Calculations on SrAl4 (I4/mmm) with r2SCAN yield a formation enthalpy of -0.26 eV per atom.

With r2SCAN, we obtain for Cu4PtO5 (P2/m) a volume per atom of 11.2 Å³/atom.

With HSE06, we obtain for β-Cu2HgI4 a theoretical band gap of 1.78 eV. When Cu2HgI4 (I-42m) is measured, the band gap is 1.96 eV (film, optical measurement).

With r2SCAN, we obtain for Li3Bi (R-3m) a theoretical density of 4.91 g/cm3, an E_hull (compound itself excluded from the hull) of 68 meV/atom and an atomisation energy per atom of 2.32 eV per atom. When Li3Bi (Fm-3m) is measured, the density is 5.03 g/cm³ (X-ray density).